Computed values

Crystal	Symmetry	System	Theory	Atomic volume [Å³ per atom]	experiment
cubic perovskite SnSrO3	-	-	DFT (PBEsol)	13.9	SnSrO3 (Pnma): volume 13.13 Å³/atom (diffraction)
CaFCl	P4/nmm	+0.75% biaxial strain in the (001) plane	optB88-vdW	17.4	unstrained CaFCl (P4/nmm): volume 17.23 Å³/atom (diffraction)
Pb5S4Se	I4/mmm	at 1.5 GPa	DFT (LDA)	25.0	-
hexagonal Gd2O3	P-3m1	-	DFT (PBEsol)	13.9	Gd2O3 (Ia-3): volume 15.80 Å³/atom (293 K, diffraction)
SnSi11	Cm	-1.5% uniaxial strain along [001]	DFT (PBE)	21.3	-
Ni2CoFeB2	Fmm2	-2.4% uniaxial strain along [010]	SevenNet-l3i5 (machine-learned potential)	8.8	-
AlIn2N3	Cmc2_1	at 5 GPa	PBEsol+D3(BJ)	13.1	-
HgCd4Te5	I-4	-	DFT (PBEsol)	34.2	-
Zn5S4Te	I-4m2	+0.5% biaxial strain in the (001) plane	Stillinger-Weber (force field)	21.7	-
VTaCN	P3m1	+4.5% biaxial strain in the (10-10) plane	DFT (PBEsol)	10.5	-
fcc Co	-	-	RPBE	11.2	volume 11.17 Å³/atom (diffraction)
GeO2	Fm-3m	-	DFT (PBE)	9.4	GeO2 (P42/mnm): volume 9.26 Å³/atom (diffraction)
TaNb3P4	Pmm2	-	DFT (PBE)	16.0	-
TaSiGeC	R3m	-	PET-OMAD-S (machine-learned potential)	16.6	-
HgZnS2	P3m1	-2.4% biaxial strain in the (0001) plane	Stillinger-Weber (force field)	21.8	-
orthorhombic MgGeN2	Pna2_1	+3% uniaxial strain along [010]	PET-OMat-S (machine-learned potential)	12.2	-